DFT results

Task: estimate the DFT-HSE06 result for Li₈O₆Pt (R-3, No. 148).
Answer: lattice parameter along the a axis 5.378 Å and length of lattice vector c 14.92 Å
Measurements on Li8O6Pt (R-3) find a = 5.415, c = 15.014 Å (X-ray diffraction).

Q: What does DFT-r2SCAN give for Cs2IrClBr5 (I4mm)?
A: The lattice parameter along the a axis is 7.467 Å and the length of lattice vector c is 10.93 Å.

Q: What does DFT-r2SCAN give for Pt5PdAg2 (C2/m)?
A: The lattice parameter along the a axis is 5.538 Å, the cell length b is 5.538 Å and the length of lattice vector c is 8.649 Å.

Q: What does DFT-r2SCAN give for an Al(Sn) center in stannite CdCu₂Se₄Sn (substitution level 1/4)?
A: The lattice parameter along the a axis is 5.803 Å, the length of lattice vector c is 11.46 Å, the doped-site bond distance d_avg, averaged over the 4 nearest neighbours is 2.412 Å and the atomic volume change ΔΩ/Ω0 is -1.816 %.

Task: estimate the DFT-HSE06 result for a Cs(K) center (next to 4 Bi, 1 K and 6 Na) in ordered K₁.₅Na₁.₅Bi (P3m1, No. 156) (substitution level 1/12).
Answer: lattice parameter along the a axis 5.685 Å, length of lattice vector c 10.98 Å, doped-site bond distance d_avg, averaged over the 11 nearest neighbours 3.822 Å and atomic volume change ΔΩ/Ω0 1.961 %

Q: What does DFT-r2SCAN give for a Cd(Zn) center (12-fold site) in Pd₄YZn₈ (C2/m, No. 12) (substitution level 1/16)?
A: The lattice parameter along the a axis is 10.31 Å, the cell length b is 8.696 Å, the length of lattice vector c is 5.430 Å, the doped-site bond distance d_avg, averaged over the 12 nearest neighbours is 2.893 Å and the atomic volume change ΔΩ/Ω0 is 1.794 %.

Task: estimate the HSE06+D3 result for AgCoCl3 (Cmc21) (remark: not the ground state).
Answer: lattice parameter along the a axis 3.800 Å, cell length b 20.62 Å, length of lattice vector c 6.370 Å, mass per unit volume 3.634 g cm⁻³, ⟨dNN⟩ 2.343 Å and average spacing between neighboring layers 10.31 Å

Task: estimate the DFT-r2SCAN result for V2Al (I4/mmm).
Answer: lattice parameter along the a axis 3.109 Å and length of lattice vector c 8.703 Å

Task: estimate the DFT-r2SCAN result for Li substituting for Al (site 1 of 3) in MnAl6 (Cmcm) (1 in 24).
Answer: lattice parameter along the a axis 7.485 Å, cell length b 6.372 Å, length of lattice vector c 8.795 Å, doped-site bond distance d_avg, averaged over the 11 nearest neighbours 2.721 Å and atomic volume change ΔΩ/Ω0 0.261 %

Q: What does DFT-r2SCAN give for a Sc(Nb) center in Ir₃NbY₂ (P6₃/mmc, No. 194) (substitution level 1/6)?
A: The lattice parameter along the a axis is 5.623 Å, the length of lattice vector c is 8.238 Å, the doped-site bond distance d_avg, averaged over the 6 nearest neighbours is 2.714 Å and the atomic volume change ΔΩ/Ω0 is 0.316 %.

Task: estimate the DFT-r2SCAN result for a Ge(Sn) center in BiCu₃Sn₂ (P6₃/mmc, No. 194) (substitution level 1/12).
Answer: lattice parameter along the a axis 4.207 Å, length of lattice vector c 15.18 Å, doped-site bond distance d_avg, averaged over the 6 nearest neighbours 2.632 Å and atomic volume change ΔΩ/Ω0 -0.903 %

Q: What does DFT-r2SCAN give for L10 RhV?
A: The lattice parameter along the a axis is 2.715 Å and the length of lattice vector c is 3.634 Å.
Measurements on it find a = 2.749, c = 3.595 Å (diffraction).

Task: estimate the DFT-r2SCAN result for In₄Mg₉ (I4/m, No. 87).
Answer: lattice parameter along the a axis 11.39 Å and length of lattice vector c 4.511 Å

Q: What does DFT-r2SCAN give for a Si(As) center (next to 4 In) in AlAs₂In₃Sb₂ (Pmm2, No. 25) (substitution level 1/8)?
A: The lattice parameter along the a axis is 4.346 Å, the cell length b is 4.413 Å, the length of lattice vector c is 12.56 Å, the doped-site bond distance d_avg, averaged over the 4 nearest neighbours is 2.575 Å and the atomic volume change ΔΩ/Ω0 is -0.286 %.

Task: estimate the DFT-r2SCAN result for a Ru(Al) center in AlV₃ (Pm-3n, No. 223) (substitution level 1/8).
Answer: lattice parameter along the a axis 4.776 Å, doped-site bond distance d_avg, averaged over the 12 nearest neighbours 2.655 Å and atomic volume change ΔΩ/Ω0 -0.675 %

Task: estimate the DFT-PBEsol result for CrPd9Au2 (P4/mmm) (remark: not the ground state).
Answer: lattice parameter along the a axis 3.900 Å and length of lattice vector c 11.66 Å

Task: estimate the DFT-HSE06 result for MgCu2SiS4 (Pmn21).
Answer: lattice parameter along the a axis 7.570 Å, cell length b 6.470 Å and length of lattice vector c 6.198 Å
Measurements on MgCu2SiS4 (Pmn21) find a = 7.563, b = 6.448, c = 6.179 Å (single crystal, single-crystal X-ray diffraction, on the paper's own axes).

Task: estimate the DFT-HSE06 result for CrF₆Mo (R-3, No. 148) (remark: doubtful: a label or description may not fit the structure that was computed).
Answer: lattice parameter along the a axis 5.206 Å and length of lattice vector c 13.72 Å

Q: What does DFT-r2SCAN give for Ge substituting for Nb in sulvanite Cu3NbTe4 (P-43m) (1 in 4)?
A: The lattice parameter along the a axis is 5.965 Å, the doped-site bond distance d_avg, averaged over the 10 nearest neighbours is 2.891 Å and the atomic volume change ΔΩ/Ω0 is 0.126 %.

Task: estimate the DFT-PBEsol result for Cu2MnZrS4 (Fmm2).
Answer: lattice parameter along the a axis 7.630 Å, cell length b 7.644 Å and length of lattice vector c 10.65 Å

Q: What does DFT-r2SCAN give for a P(Sb) center in double perovskite Ba₂InO₆Sb (substitution level 1/4)?
A: The lattice parameter along the a axis is 8.212 Å, the doped-site bond distance d_avg, averaged over the 6 nearest neighbours is 1.779 Å and the atomic volume change ΔΩ/Ω0 is -3.003 %.

Task: estimate the DFT-r2SCAN result for Al₃PSb₂ (P3m1, No. 156).
Answer: lattice parameter along the a axis 4.201 Å and length of lattice vector c 20.65 Å

Q: What does DFT-r2SCAN give for ZrVB4 (P6/mmm)?
A: The lattice parameter along the a axis is 3.078 Å and the length of lattice vector c is 6.582 Å.

Q: What does DFT-PBEsol give for a (100) surface slab of Mo₆Ta₂W (thickness: approx. 12 Å, indexing: ordered cell)?
A: The lattice parameter along the a axis is 4.463 Å, the cell length b is 5.245 Å, the ⟨dNN⟩ is 2.629 Å and the out-of-plane distance between the outermost atoms is 11.02 Å.